DFT results

CuBeSe2 [I-42d], -0.5% uniaxial strain along [110] by PBEsol+DMFT -> largest long-lived d-shell local moment in the paramagnetic state 0.034 Bohr magnetons, largest instantaneous d-shell moment m_inst 0.453 Bohr magnetons, quasiparticle mass renormalization 1.019
LaAgGa₂Al [I-4m2] by DFT (PBEsol) -> elastic stiffness constant C33 153.1 GPa, elastic stiffness constant C44 64.44 GPa, polycrystalline Poisson's ratio ν (Hill average) 0.243, polycrystalline P-wave velocity 4.795 km s⁻¹, transverse sound velocity v_t of the polycrystalline aggregate 2.793 km s⁻¹, Debye temperature (elastic) 340.5 K
C₇H₃BrN₄ [P2₁], at 1.5 GPa by r²SCAN+D3(BJ) -> unit cell dimension a 3.969 Å, b-axis lattice constant 6.535 Å, cell length c 13.15 Å, mass per unit volume 2.188 g cm⁻³, mean NN distance 1.246 Å, average Br-site bond length (first coordination sphere) 1.856 Å
ReRu2Sb [I4/mmm] by HSE06 hybrid DFT -> density of electronic states g(E) within roughly 0.2 eV on either side of the Fermi level 0.776 states/eV per atom, Fermi velocity averaged over the Fermi surface 3.745 10⁵ m/s
KLaSn₂O₆ [I-42m], (001) plane strained biaxially by -2% by MACE-MPA-0 (machine-learned potential) -> average volume per atom 13 Å³ per atom
PtCu2Al3 [P-3m1] by HSE06 hybrid DFT -> density of electronic states g(E) within roughly 0.2 eV on either side of the Fermi level 0.164 states/eV per atom
Ti₈Pt [I4/mmm] by SCAN+rVV10 (remark: doubtful: it includes the strain energy of another functional's geometry) -> formation enthalpy -0.2 eV/atom
In4Ga2AlP7 [R3m], +0.5% uniaxial strain along [1-100] by GFN1-xTB (tight binding) -> E_strained − E_unstrained 0.143 meV per atom, uniaxial stress (tension positive) 0.391 GPa
Ni3O4 [Cmmm], -1.5% biaxial strain in the (001) plane by PET-OMAD-S (machine-learned potential) -> average volume per atom 9 Å³ per atom
K₂MgPbI₆ [Fm-3m] by r2SCAN meta-GGA -> average volume per atom 45 Å³ per atom
KSbF₆ [Fm-3m], +0.5% [001] uniaxial strain by r2SCAN meta-GGA -> average volume per atom 23 Å³ per atom
hexagonal WC by MS-PBEl -> average volume per atom 10 Å³ per atom; vs expt.: volume = 10.32 Å³/atom (diffraction)